Calculated properties

| crystal | space group | functional | remark | result | experiment |
|---|---|---|---|---|---|
| In₂BP₃O₁₂ | P6₃/m, no. 176 | r²SCAN | - | highest phonon frequency 1447 cm-1; highest longitudinal phonon frequency at gamma 1447 cm-1; mean phonon frequency 532 cm-1; Debye temperature of the mean phonon frequency 1021 K; widest phonon gap 209 cm-1; zero point energy 99.0 meV/atom | - |
| MgNi₃F₈ | R3̄m, no. 166 | r2SCAN+U+rVV10 | - | highest phonon frequency 552 cm-1; highest longitudinal phonon frequency at gamma 552 cm-1; mean phonon frequency 305 cm-1; Debye temperature of the mean phonon frequency 586 K; widest phonon gap 0 cm-1; zero point energy 56.8 meV/atom | - |
| Li₂PdGa | F4̄3m, no. 216 | r²SCAN | - | highest phonon frequency 432 cm-1; mean phonon frequency 233 cm-1; Debye temperature of the mean phonon frequency 448 K; widest phonon gap 112 cm-1; zero point energy 43.4 meV/atom; isochoric specific heat at 298 K 0.462 J/(g K) | - |
| Nb₃AsP₆O₂₄ | R3, no. 146 | r²SCAN | - | highest phonon frequency 1248 cm-1; mean phonon frequency 492 cm-1; Debye temperature of the mean phonon frequency 944 K; widest phonon gap 244 cm-1; zero point energy 91.5 meV/atom; isochoric specific heat at 298 K 0.596 J/(g K) | - |
| Ca2MoF8 | C2/m | r2SCAN+U | - | highest phonon frequency 627 cm-1; highest longitudinal phonon frequency at gamma 627 cm-1; mean phonon frequency 286 cm-1; Debye temperature of the mean phonon frequency 550 K; widest phonon gap 0 cm-1; zero point energy 53.3 meV/atom | - |
| BaCaMn₂O₅ | P4/mmm, no. 123 | r2SCAN+U | - | highest phonon frequency 728 cm-1; highest longitudinal phonon frequency at gamma 697 cm-1; mean phonon frequency 316 cm-1; Debye temperature of the mean phonon frequency 607 K; widest phonon gap 0 cm-1; zero point energy 58.9 meV/atom | - |
| CaSO₃ | P2₁/c, no. 14 | r²SCAN | - | highest phonon frequency 1072 cm-1; highest longitudinal phonon frequency at gamma 1072 cm-1; mean phonon frequency 417 cm-1; Debye temperature of the mean phonon frequency 801 K; widest phonon gap 212 cm-1; zero point energy 77.6 meV/atom | - |
| orthorhombic WTe₂ | - | r2SCAN+rVV10 | may be too low, without LO-TO splitting | highest phonon frequency 240 cm-1 | - |
| C₆H₆ClNO₂ | P2₁/m, no. 11 | r2SCAN+rVV10 | - | highest phonon frequency 3320 cm-1; highest longitudinal phonon frequency at gamma 3320 cm-1; mean phonon frequency 1077 cm-1; Debye temperature of the mean phonon frequency 2067 K; widest phonon gap 885 cm-1; zero point energy 200.3 meV/atom | - |
| Sc₂TeS₂ | Immm, no. 71 | r2SCAN+rVV10 | - | highest phonon frequency 416 cm-1; highest longitudinal phonon frequency at gamma 416 cm-1; mean phonon frequency 196 cm-1; Debye temperature of the mean phonon frequency 377 K; widest phonon gap 6 cm-1; zero point energy 36.5 meV/atom | - |
| DyCrTeO6 | P-31c | r2SCAN+U | - | highest phonon frequency 746 cm-1; mean phonon frequency 395 cm-1; Debye temperature of the mean phonon frequency 758 K; widest phonon gap 66 cm-1; zero point energy 73.5 meV/atom; isochoric specific heat at 298 K 0.372 J/(g K) | - |
| Li₂Sn(OH)₆ | P2₁/c, no. 14 | r²SCAN | - | highest phonon frequency 3633 cm-1; highest longitudinal phonon frequency at gamma 3633 cm-1; mean phonon frequency 907 cm-1; Debye temperature of the mean phonon frequency 1740 K; widest phonon gap 2290 cm-1; zero point energy 168.6 meV/atom | - |
| Li₉NS₃ | Pm3̄m, no. 221 | r²SCAN | - | highest phonon frequency 592 cm-1; mean phonon frequency 330 cm-1; Debye temperature of the mean phonon frequency 634 K; widest phonon gap 0 cm-1; zero point energy 61.5 meV/atom; isochoric specific heat at 298 K 1.50 J/(g K) | - |
| chalcopyrite CuInTe₂ | - | r2SCAN+rVV10 | - | highest phonon frequency 182 cm-1; highest longitudinal phonon frequency at gamma 181 cm-1; mean phonon frequency 118 cm-1; Debye temperature of the mean phonon frequency 226 K; widest phonon gap 0 cm-1; zero point energy 21.9 meV/atom | Debye temperature = 191.4 K (low-temperature limit) |
| monoclinic SiAs | C2/m | r2SCAN+rVV10 | - | highest phonon frequency 520 cm-1; mean phonon frequency 255 cm-1; Debye temperature of the mean phonon frequency 490 K; widest phonon gap 51 cm-1; zero point energy 47.5 meV/atom; isochoric specific heat at 298 K 0.417 J/(g K) | - |
| Ba₃MnRu₂O₉ | P3̄m1, no. 164 | r2SCAN+U | - | highest phonon frequency 713 cm-1; highest longitudinal phonon frequency at gamma 705 cm-1; mean phonon frequency 295 cm-1; Debye temperature of the mean phonon frequency 565 K; widest phonon gap 44 cm-1; zero point energy 54.8 meV/atom | - |
| CoS | C2/m, no. 12 | r2SCAN+rVV10 | - | highest phonon frequency 372 cm-1; mean phonon frequency 236 cm-1; Debye temperature of the mean phonon frequency 452 K; widest phonon gap 12 cm-1; zero point energy 43.8 meV/atom; isochoric specific heat at 298 K 0.485 J/(g K) | - |
| SrMoO4 | Cmcm | r²SCAN | - | highest phonon frequency 946 cm-1; highest longitudinal phonon frequency at gamma 946 cm-1; mean phonon frequency 352 cm-1; Debye temperature of the mean phonon frequency 676 K; widest phonon gap 411 cm-1; zero point energy 65.5 meV/atom | SrMoO4 (I41/a): Debye temperature = 373 K (calorimetric, relaxation calorimetry) |
| NaCl-type PrN | - | r²SCAN | has imaginary modes; may be too low, without LO-TO splitting | highest phonon frequency 529 cm-1 | - |
| Ca₂TaMoO₆ | P2₁/c, no. 14 | r2SCAN+U | - | highest phonon frequency 805 cm-1; mean phonon frequency 339 cm-1; Debye temperature of the mean phonon frequency 650 K; widest phonon gap 77 cm-1; zero point energy 63.1 meV/atom; isochoric specific heat at 298 K 0.433 J/(g K) | - |
| Ba₃Ca₂Si₂N₆ | C2/c, no. 15 | r²SCAN | - | highest phonon frequency 868 cm-1; highest longitudinal phonon frequency at gamma 868 cm-1; mean phonon frequency 347 cm-1; Debye temperature of the mean phonon frequency 666 K; widest phonon gap 69 cm-1; zero point energy 64.6 meV/atom | - |
| ScAsO₃ | C2/c, no. 15 | r²SCAN | - | highest phonon frequency 757 cm-1; highest longitudinal phonon frequency at gamma 757 cm-1; mean phonon frequency 356 cm-1; Debye temperature of the mean phonon frequency 684 K; widest phonon gap 0 cm-1; zero point energy 66.3 meV/atom | - |
| Ag₄HfTe₄ | I4̄2m, no. 121 | r2SCAN+rVV10 | - | highest phonon frequency 196 cm-1; highest longitudinal phonon frequency at gamma 195 cm-1; mean phonon frequency 101 cm-1; Debye temperature of the mean phonon frequency 194 K; widest phonon gap 23 cm-1; zero point energy 18.8 meV/atom | - |
| Tl₃VF₆ | R3̄m, no. 166 | r2SCAN+U | - | highest phonon frequency 544 cm-1; highest longitudinal phonon frequency at gamma 544 cm-1 | - |
| CsHg5Cl11 | C2/m | r2SCAN+rVV10 | - | highest phonon frequency 356 cm-1; highest longitudinal phonon frequency at gamma 356 cm-1; mean phonon frequency 127 cm-1; Debye temperature of the mean phonon frequency 245 K; widest phonon gap 102 cm-1; zero point energy 23.7 meV/atom | - |
| Cu₃PO₄ | P3̄m1, no. 164 | r²SCAN | - | highest phonon frequency 1084 cm-1; highest longitudinal phonon frequency at gamma 1084 cm-1; mean phonon frequency 364 cm-1; Debye temperature of the mean phonon frequency 699 K; widest phonon gap 361 cm-1; zero point energy 67.8 meV/atom | - |
| BaZn₂(BO₃)₂ | P2₁2₁2₁, no. 19 | r²SCAN | - | highest phonon frequency 1410 cm-1; highest longitudinal phonon frequency at gamma 1410 cm-1; mean phonon frequency 469 cm-1; Debye temperature of the mean phonon frequency 900 K; widest phonon gap 216 cm-1; zero point energy 87.2 meV/atom | - |
| Mg₂PSe | R3m, no. 160 | r²SCAN | - | highest phonon frequency 395 cm-1; highest longitudinal phonon frequency at gamma 391 cm-1; mean phonon frequency 199 cm-1; Debye temperature of the mean phonon frequency 382 K; widest phonon gap 0 cm-1; zero point energy 37.1 meV/atom | - |
| kesterite Ag₂ZnGeS₄ | - | r²SCAN | - | highest phonon frequency 397 cm-1; highest longitudinal phonon frequency at gamma 396 cm-1; mean phonon frequency 190 cm-1; Debye temperature of the mean phonon frequency 365 K; widest phonon gap 45 cm-1; zero point energy 35.4 meV/atom | - |
| CaTi2O4-type MgCr₂O₄ | - | r2SCAN+U | - | highest phonon frequency 720 cm-1; highest longitudinal phonon frequency at gamma 720 cm-1; mean phonon frequency 405 cm-1; Debye temperature of the mean phonon frequency 778 K; widest phonon gap 0 cm-1; zero point energy 75.4 meV/atom | - |
| CaB₂O₄-I | - | r²SCAN | - | highest phonon frequency 1604 cm-1; mean phonon frequency 591 cm-1; Debye temperature of the mean phonon frequency 1133 K; widest phonon gap 71 cm-1; zero point energy 109.8 meV/atom; isochoric specific heat at 298 K 0.821 J/(g K) | - |
| CaSb₂F₁₂ | P1̄, no. 2 | r2SCAN+rVV10 | - | highest phonon frequency 721 cm-1; highest longitudinal phonon frequency at gamma 721 cm-1; mean phonon frequency 303 cm-1; Debye temperature of the mean phonon frequency 581 K; widest phonon gap 139 cm-1; zero point energy 56.3 meV/atom | - |